With DFT (LDA), we obtain for WTaTe4 (P-6m2) a density of states within about 0.2 eV of the Fermi energy of 0.540 states/eV per atom.
With SevenNet-l3i5 (machine-learned potential), we obtain for Si5C3Ge2 (I-4m2) (under biaxial strain of +1.6% in the (001) plane, other dimensions fixed) (remark: doubtful: it relaxed to a cell whose proportions differ from the given one's by over 8%) an energy relative to the unstrained structure of 5.072 meV atom⁻¹ and an avg. in-plane stress (+ = tension) of 3.448 GPa.
With WC, we obtain for diamond-cubic Ge (Fd-3m) a Vickers hardness HV from an empirical formula of 6.963 GPa, a longitudinal acoustic velocity (polycrystalline average) of 4.972 km/s, a transverse elastic wave velocity in the polycrystal of 2.966 km/s and a Debye temperature ΘD from the average sound velocity of 343.6 K. In the lab, it shows a microindentation hardness of 7.644 GPa, a longitudinal speed of sound of 5.18 km/s (293 K), a transverse speed of sound of 3.18 km/s (298 K, quasi-isotropic) and a Debye temperature of 360 K (approximate value).
Calculations on ordered WGe0.5Si1.5 (Aem2) with DFT-r2SCAN yield an a-axis length of 9.171 Å, a lattice constant b of 4.587 Å, a c of 7.893 Å, a calculated density of 10.49 g/cm^3 and an average nearest-neighbor distance ⟨dNN⟩ of 2.595 Å.
With PET-OMat-S (machine-learned potential), we obtain for Cs2PbGeI6 (Fm-3m) (under biaxial strain of +3% in the (001) plane) an energy relative to the unstrained structure of 9.899 meV atom⁻¹ and an avg. in-plane stress (+ = tension) of 1.022 GPa.
Calculations on NaLaTi2O6 (I-42m) (-1.5% uniaxial strain parallel to [001]) with DFT-PBE yield an energy relative to the unstrained structure of 2.200 meV atom⁻¹ and an applied uniaxial stress (σ > 0 for tension) of -4.123 GPa.
With DFT (LDA), we obtain for Y2GaAl2N5 (R3m) a me* of 0.24 mₑ.
Calculations on HfNbO4 (P-4m2) (+3.6% uniaxial strain along [001], other dimensions held) with DFT-PBEsol yield a density of states within about 0.2 eV of the Fermi energy of 0.650 states/eV per atom, an energy relative to the unstrained structure of 11.40 meV atom⁻¹ and an applied uniaxial stress (σ > 0 for tension) of 9.468 GPa.
Calculations on HfCl3 (P63/mcm) with PBE+D3(BJ) yield a V/N of 25.4 Å3/atom.
With DFT-PBE, we obtain for Mg2CaHgTe4 (R3m) a computed bandgap of 0.00 eV.
With vdW-DF-cx, we obtain for a nanosheet of Mn2FeO6 (remark: not the ground state) a magnetization M of 0.89 μB/atom.
With MACE-MPA-0 (machine-learned potential), we obtain for TaNb2MoCo8 (R3m) (under biaxial strain of +2% in the (0001) plane) a V/N of 12.9 Å3/atom.
Calculations on BN (P-6m2) with DFT (LDA) yield a total-energy difference E − E_P63/mmc of -2.14 meV atom⁻¹.
With DFT (LDA), we obtain for tetragonal TaRu a V/N of 15.1 Å3/atom. When it is measured, the volume is 15.96 Å³/atom (diffraction).
With GW (G0W0 from LDA), we obtain for KTaO3 (Pm-3m) (+1.6% biaxial strain in the (111) plane) a computed min. direct gap of 4.107 eV. Measurements on unstrained KTaO3 (Pm-3m) find a smallest direct gap of 4.35 eV (single crystal, spectroscopic ellipsometry).
Calculations on L10 FePt (P4/mmm) (at 10 GPa) with DFT-PBE yield a ΔV/V of -4.312 %.
With DFT-PBEsol, we obtain for Al6P5As (Pm) a V/N of 20.9 Å3/atom.
With DFT-PBEsol, we obtain for SiGe (Pmma) (+2.4% biaxial strain in the (100) plane) an a-axis length of 3.886 Å, a lattice constant b of 4.030 Å, a c of 5.685 Å, a calculated density of 3.758 g/cm^3, an average nearest-neighbor distance ⟨dNN⟩ of 2.417 Å and a d_min(Ge–first shell) of 2.452 Å.
Calculations on ordered InP0.75As0.25 (Amm2) (sheared by +1.5% between the [100] and [001] axes) with DFT-PBE yield an energy relative to the unstrained structure of 0.742 meV atom⁻¹ and a shear component of the stress tensor of 0.582 GPa.
With DFT-PBEsol, we obtain for Ta2W2HfC5 (C2) (under 8 GPa pressure) an a-axis length of 6.406 Å, a lattice constant b of 5.157 Å, a c of 6.595 Å, a calculated density of 14.76 g/cm^3, an average nearest-neighbor distance ⟨dNN⟩ of 2.166 Å and an average of the 6 shortest interatomic distances from the Hf site of 2.259 Å.
With PET-OMat-S (machine-learned potential), we obtain for AuLi5Cl6 (R3) (-1.2% uniaxial strain parallel to [0001]) a V/N of 21.8 Å3/atom.
Calculations on MgMnTe2 (P-4m2) with MACE-MPA-0 (machine-learned potential) (remark: not the ground state) yield a V/N of 33.8 Å3/atom.
With DFT-r2SCAN, we obtain for Pb2NiB2O6 (P21/c) a highest spin magnetic moment among all atomic sites of 1.670 μB.
Calculations on Ta2Ru2IrCo3 (C2/m) with DFT-PBE yield a density of states within about 0.2 eV of the Fermi energy of 0.956 states/eV per atom.